Calculated properties

Formula & Space group & Case & Theory & Remark & Result & experimental value \\
\hline
ScInAlN$_{3}$ & P$\bar{3}$m1, trigonal & - & r2SCAN & without LO-TO splitting & highest zone-center phonon 719 cm-1 & - \\
Na$_{2}$ZrF$_{6}$ & P$\bar{3}$1m, trigonal & - & PET-MAD-S 1.6 (machine-learned potential) & - & bulk modulus 48 GPa & - \\
β-As$_{2}$Te$_{3}$ & - & uniaxial strain ∥ [0001]: -1.5% & rVV10 & - & energy relative to the unstrained cell 0.694 meV/atom; uniaxial stress, positive in tension -0.526 GPa & - \\
Nb$_{4}$VN$_{5}$ & Amm2, orthorhombic & - & PBEsol & - & lowest optical phonon at the zone centre (negative if imaginary) 209.5 cm⁻¹ & - \\
Ti3Mo & Cmcm & - & PET-OMAD-S (machine-learned potential) & - & shear modulus (Hill average) 24.68 GPa; Young's modulus (Hill average) 69.41 GPa; Poisson's ratio (Hill average) 0.406; longitudinal speed of sound in a polycrystal 4.999 km/s; transverse speed of sound in a polycrystal 1.986 km/s; elastic Debye temperature 266.5 K & Ti0.75Mo0.25 (alloy, bcc (β), Im-3m): Debye temperature = 320 K (calorimetric, low-temperature specific heat) \\
A15 Nb$_{3}$Au & - & -1.5% (111) biaxial strain & r2SCAN & - & volume 18 Å³/atom & unstrained Nb3Au (Pm-3n): volume = 17.66 Å³/atom (diffraction) \\
In$_{3}$AlN$_{3}$Sb & Cm, monoclinic & - & revTPSS & - & theoretical band gap 0.0 eV & - \\
InB$_{4}$N$_{5}$ & Imm2, orthorhombic & - & HISS+SOC & - & theoretical band gap 3.8 eV & - \\
HfCu$_{6}$Ga & P4/mmm, tetragonal & - & PBEsol & - & volume 13 Å³/atom & - \\
CdHgS$_{2}$ & R3m, rhombohedral & - & Stillinger-Weber (force field) & - & lowest optical phonon at the zone centre (negative if imaginary) 44.83 cm⁻¹ & - \\
In$_{5}$N$_{2}$P$_{2}$As & R3m, rhombohedral & - & AM05 & doubtful: it includes the strain energy of another functional's geometry & formation energy 0.1 eV/atom & - \\
CoNi$_{2}$Cu & R$\bar{3}$m, rhombohedral & - & PBEsol+DMFT & - & largest lasting moment of a d shell in the paramagnet 1.030 μB; largest instantaneous moment of a d shell 1.682 μB; mass enhancement of the quasiparticles 2.397 & - \\
Tl$_{3}$TeBr & C2/m, monoclinic & - & r2SCAN+rVV10 & - & hole mass (harmonic mean over directions) 0.973 m_e & - \\
InSb$_{3}$STe$_{3}$Se$_{2}$ & Cm, monoclinic & - & optB88-vdW & - & electron effective mass 0.20 m_e & - \\
L12 TiPd$_{3}$ & - & -1% (001) biaxial strain & r2SCAN & - & density of states within about 0.2 eV of the Fermi level 0.492 states/eV per atom; mean Fermi velocity 2.307 10⁵ m/s; energy relative to the unstrained cell 2.523 meV/atom; mean in-plane stress, positive in tension -2.888 GPa & - \\
Y$_{2}$Ni$_{2}$Ga & Immm, orthorhombic & - & SevenNet-l3i5 (machine-learned potential) & - & formation energy -0.6 eV/atom & - \\
Ti$_{3}$NbB$_{4}$ & Cm, monoclinic & - & SevenNet-l3i5 (machine-learned potential) & - & formation energy -0.9 eV/atom & - \\
LiZn$_{2}$GaSe$_{4}$ & I$\bar{4}$2m, tetragonal & - & r2SCAN & - & electron effective mass 0.18 m_e & - \\
OsRuP4 & P2/m & - & r2SCANh & - & theoretical band gap 1.3 eV & - \\
Ta$_{2}$Nb$_{3}$W & Cmmm, orthorhombic & - & WC & doubtful: it includes the strain energy of another functional's geometry & energy of mixing from Nb5W and Ta5W in the Cmmm structure -0.295 meV/atom & - \\
CsScS$_{2}$ & C2/c, monoclinic & - & GW (G₀W₀@HSE06) & - & theoretical smallest direct gap 5.071 eV & - \\
GaB$_{3}$P$_{2}$Sb$_{2}$ & Cmm2, orthorhombic & - & LDA & - & volume 16 Å³/atom & - \\
IrPdO4 & Cmmm & +1.5% biaxial strain in the (001) plane & SevenNet-0 (machine-learned potential) & - & volume 11 Å³/atom & - \\
ScSbO4 & Cmmm & - & WC & - & volume 12 Å³/atom & - \\